Simulation summary

We ran r²SCAN on Fe₄BaO₇ (P6₃/m) (+1.5% uniaxial strain along [1-100]) (remark: not the ground state) and found that its calculated band gap is 0.52 eV.
We ran evGW0@r2SCAN on B₆NP₄As (P3m1) and found that its calculated band gap is 1.27 eV.
We ran HSE06 on WCa₂SeO₈ (P2/c) (+1.5% uniaxial strain along [100]) and found that its calculated band gap is 5.83 eV.
When Pt₅W (P4/mmm) (at 8 GPa) is calculated with LDA, the calculated band gap is 0.00 eV.
When AgBi (Pmma) is calculated with vdW-DF2, the calculated band gap is 0.00 eV. Experimentally, AgBi (phase not stated) has a band gap of 0 eV (a metal, no gap).
When nitrogen (P2₁) (at 1 GPa) is calculated with HSE06+D3, the calculated band gap is 9.17 eV. When N2 (Pa-3) is measured, the optical gap is 8.5 eV (film, 6 K, VUV absorption).
We ran DSH on ScInPbI6 (P312) and found that its calculated band gap is 3.23 eV.
We ran HSE06 on Zr₆Ge₂N (P3̄1m) (+1% biaxial strain in the (11-20) plane) and found that its calculated band gap is 0.00 eV.